Crystal & Space group & Method & Result & expt. \\
\hline
Lu2ScCo3C6 & C2 & r2SCAN+rVV10 & density of electronic states g(E) within roughly 0.4 eV on either side of the Fermi level 0.394 states/eV per atom; enthalpy of mixing ΔH$_{mix}$ from the Amm2 end members ScCoC$_{2}$ and LuCoC$_{2}$ 6.367 meV atom⁻¹ & - \\
wurtzite aluminium nitride & - & LDA & atomic volume 10.3 Å³/atom & volume 10.43 Å³/atom (diffraction) \\
La$_{3}$Zn$_{2}$Ga & #65 & PBEsol & unit-cell parameter a 5.226 Å; b 15.70 Å; length of lattice vector c 3.693 Å; density ρ 6.764 g/cm^3; ⟨d$_{NN}$⟩ 3.190 Å & - \\
BaAu$_{3}$Ag$_{2}$ & #191 & TM & atomic volume 21.5 Å³/atom & - \\